Ti4GeC2P (P-6m2) by PBEsol => arithmetic mean of the Voigt and Reuss shear moduli 125.5 GPa, polycrystalline Young's modulus (Hill) 305.5 GPa, elastic stiffness c11 318.4 GPa, elastic stiffness c12 92.86 GPa, elastic stiffness c13 115.8 GPa, elastic stiffness c33 338.9 GPa
In<sub>4</sub>BAsP<sub>2</sub>Sb<sub>2</sub> (Cm, monoclinic) by PET-MAD-S 1.6+D3(BJ) (machine-learned potential) => arithmetic mean of the Voigt and Reuss shear moduli 31.58 GPa, polycrystalline Young's modulus (Hill) 81.22 GPa, highest phonon frequency at q = 0 for the cell used in the calculation 642.3 cm⁻¹, E<sub>mix</sub> (ref. In<sub>4</sub>BAs<sub>3</sub>Sb<sub>2</sub> and In<sub>4</sub>BP<sub>3</sub>Sb<sub>2</sub>, both Cm) -2.316 meV/atom, polycrystalline Poisson's ratio ν (Hill average) 0.286, calculated Vickers hardness (empirical relation) 4.769 GPa
GaSb (gallium antimonide) by PBEsol => arithmetic mean of the Voigt and Reuss shear moduli 31.00 GPa, polycrystalline Young's modulus (Hill) 77.55 GPa, elastic stiffness c11 81.22 GPa, elastic stiffness c12 37.22 GPa, elastic stiffness c44 39.01 GPa, polycrystalline Poisson's ratio ν (Hill average) 0.251; vs expt.: shear modulus = 34.2 GPa (isotropic average of measured elastic constants), Young's modulus = 85 GPa (polycrystal, 298 K), C11 = 88.5 GPa (ZnS type, single crystal, adiabatic), C12 = 40.4 GPa (cubic, 298 K), C44 = 43.3 GPa (cubic, 298 K), Poisson's ratio = 0.3 (sphalerite)
ZnIr<sub>2</sub>Sr (R-3m, rhombohedral) by SevenNet-l3i5 (machine-learned potential) => arithmetic mean of the Voigt and Reuss shear moduli 25.16 GPa, polycrystalline Young's modulus (Hill) 67.54 GPa, elastic stiffness c11 222.7 GPa, elastic stiffness c12 106.1 GPa, elastic stiffness c13 -11.95 GPa, elastic stiffness c33 115.6 GPa
V<sub>2</sub>Ta<sub>2</sub>CN<sub>3</sub> (Pmm2, orthorhombic) by PBEsol => arithmetic mean of the Voigt and Reuss shear moduli 240.6 GPa, polycrystalline Young's modulus (Hill) 581.2 GPa, polycrystalline Poisson's ratio ν (Hill average) 0.208, polycrystalline longitudinal sound velocity 7.692 km/s, isotropic aggregate V<sub>S</sub> 4.671 km/s, Θ<sub>D</sub> (elastic) 719.4 K
ordered Ga<sub>1.5</sub>Al<sub>0.5</sub>NP (Amm2, orthorhombic) by PBEsol => arithmetic mean of the Voigt and Reuss shear moduli 64.73 GPa, polycrystalline Young's modulus (Hill) 164.6 GPa, polycrystalline Poisson's ratio ν (Hill average) 0.271, calculated Vickers hardness (empirical relation) 9.775 GPa, polycrystalline longitudinal sound velocity 6.811 km/s, isotropic aggregate V<sub>S</sub> 3.815 km/s
rock-salt thallium(I) bromide (Fm-3m, cubic) by PBEsol => arithmetic mean of the Voigt and Reuss shear moduli 7.37 GPa, polycrystalline Young's modulus (Hill) 19.79 GPa, elastic stiffness c11 48.96 GPa, elastic stiffness c12 7.05 GPa, elastic stiffness c44 2.99 GPa, highest phonon frequency at q = 0 for the cell used in the calculation 56.72 cm⁻¹; vs expt.: TlBr (CsCl type, Pm-3m): shear modulus = 8.96 GPa (single crystal, 298 K, Hill average of single-crystal constants, ultrasonic pulse); TlBr (Pm-3m): Young's modulus = 24 GPa
ScIrCoGa (F-43m) by SevenNet-0 (machine-learned potential) => arithmetic mean of the Voigt and Reuss shear moduli 24.31 GPa, polycrystalline Young's modulus (Hill) 69.58 GPa, elastic stiffness c11 182.3 GPa, elastic stiffness c12 160.7 GPa, elastic stiffness c44 41.46 GPa, polycrystalline Poisson's ratio ν (Hill average) 0.431
VNbB<sub>2</sub> (Pmc2<sub>1</sub>, orthorhombic) by PET-OMat-S (machine-learned potential) => arithmetic mean of the Voigt and Reuss shear moduli 194.8 GPa, polycrystalline Young's modulus (Hill) 467.6 GPa, polycrystalline Poisson's ratio ν (Hill average) 0.201, polycrystalline longitudinal sound velocity 8.888 km/s, isotropic aggregate V<sub>S</sub> 5.439 km/s, Θ<sub>D</sub> (elastic) 818.2 K
Al<sub>3</sub>ZnLa (I-4m2, tetragonal) by MACE-MPA-0 (machine-learned potential) => arithmetic mean of the Voigt and Reuss shear moduli 38.62 GPa, polycrystalline Young's modulus (Hill) 98.39 GPa, elastic stiffness c11 122.0 GPa, elastic stiffness c12 31.56 GPa, elastic stiffness c13 56.84 GPa, elastic stiffness c33 122.2 GPa
BaLa2ZnTe5 (I4/mcm) by PET-MAD-S 1.6 (machine-learned potential) => arithmetic mean of the Voigt and Reuss shear moduli 20.07 GPa, polycrystalline Young's modulus (Hill) 51.59 GPa, elastic stiffness c11 63.32 GPa, elastic stiffness c12 27.03 GPa, elastic stiffness c13 27.37 GPa, elastic stiffness c33 70.46 GPa
ordered Ga<sub>0.4</sub>Al<sub>0.2</sub>In<sub>0.4</sub>As (R3m, rhombohedral) by PET-OMat-S (machine-learned potential) => arithmetic mean of the Voigt and Reuss shear moduli 31.59 GPa, polycrystalline Young's modulus (Hill) 79.45 GPa, elastic stiffness c11 100.0 GPa, elastic stiffness c12 33.23 GPa, elastic stiffness c13 27.55 GPa, elastic stiffness c33 115.4 GPa